DFT results

Measurements on BN (P63/mmc) find a volume of 9.04 Å³/atom (diffraction). Calculations on h-BN (space group P63/mmc) with LDA yield a V/N of 8.8 A^3/atom.
With r²SCAN, we obtain for InLaLi2 (space group No. 225) (at 1 GPa) a V/N of 22.1 A^3/atom.
Experiment gives unstrained Ti2N (I41/amd) a volume of 12.58 Å³/atom (diffraction). Calculations on delta′-Ti2N (space group I41/amd) (-0.75% biaxial strain in the (001) plane) with PET-MAD-S 1.6 (machine-learned potential) yield a V/N of 12.4 A^3/atom.
Calculations on Ge2O8SiSn (space group No. 35) with GGA-PBEsol yield a V/N of 9.7 A^3/atom.
With LDA, we obtain for As3Ga2In2P (space group No. 160) a V/N of 24.1 A^3/atom.
In experiments on CaH3Ni (Pm-3m), the volume is 8.96 Å³/atom (diffraction). Calculations on perovskite CaH3Ni with r²SCAN yield a V/N of 8.6 A^3/atom.
Calculations on SnGe (space group P63/mmc) with vdW-DF-C09 yield a V/N of 24.5 A^3/atom.
With MACE-MPA-0+D3(BJ) (machine-learned potential), we obtain for O2SnZn (space group No. 99) a V/N of 16.5 A^3/atom.
Calculations on HfSn2S6 (space group C2/m) with PET-OMat-S+D3(BJ) (machine-learned potential) yield a V/N of 22.4 A^3/atom.
With GGA-PBE, we obtain for MoTi (space group No. 67) a V/N of 16.4 A^3/atom.
With GGA-PBE, we obtain for CrH2 (space group No. 139) a V/N of 5.9 A^3/atom.
Calculations on CMoN3TaV2 (space group No. 156) (+2.4% biaxial strain in the (0001) plane) with GGA-PBE yield a V/N of 10.1 A^3/atom.
Experimentally, unstrained AlSb (F-43m) has a volume of 28.86 Å³/atom (diffraction). Calculations on AlSb (space group F-43m) (-1.6% uniaxial strain along [110]) with GGA-PBE yield a V/N of 29.8 A^3/atom.
Experiment gives GeO4Zr (I41/a) a volume of 10.41 Å³/atom (diffraction). With GGA-PBE, we obtain for GeO4Zr (space group No. 31) a V/N of 11.4 A^3/atom.
With GGA-PBEsol, we obtain for ordered W0.8Mo0.2N (space group No. 187) (+1% uniaxial strain along [0001]) a V/N of 10.1 A^3/atom.
Calculations on ordered Ge0.75Si0.25 (space group No. 156) (+3.6% uniaxial strain along [11-20]) with Tersoff (force field) yield a V/N of 22.4 A^3/atom.
Calculations on Ba2HfO6Pb (space group No. 123) with LDA yield a V/N of 14.8 A^3/atom.
Measurements on K2AgBi (C2221) find a volume of 35.01 Å³/atom (diffraction). With PET-OMAD-S (machine-learned potential), we obtain for K2AgBi (space group Cmcm) a V/N of 34.5 A^3/atom.
Calculations on Cu5Ni3 (space group No. 8) with GGA-PBEsol yield a V/N of 11.0 A^3/atom.
Experiment gives AlO3Y (P63/mmc) a volume of 12.34 Å³/atom (diffraction). Calculations on AlO3Y (space group No. 167) (started as R3c) with optB88-vdW yield a V/N of 10.2 A^3/atom.
Calculations on gamma-InSe (space group No. 160) with PET-OMAD-S+D3(BJ) (machine-learned potential) yield a V/N of 27.3 A^3/atom.
Calculations on GeO8SiSn2 (space group No. 71) (+1% biaxial strain in the (001) plane) with rigid-ion Morse (force field) yield a V/N of 10.5 A^3/atom.
With r²SCAN, we obtain for BaZrO2Se (space group P4/mmm) (at 2.5 GPa) a V/N of 19.3 A^3/atom.
With GGA-PBEsol, we obtain for Ca2NCl (space group R-3m) (-3% uniaxial strain along [0001]) a V/N of 18.1 A^3/atom.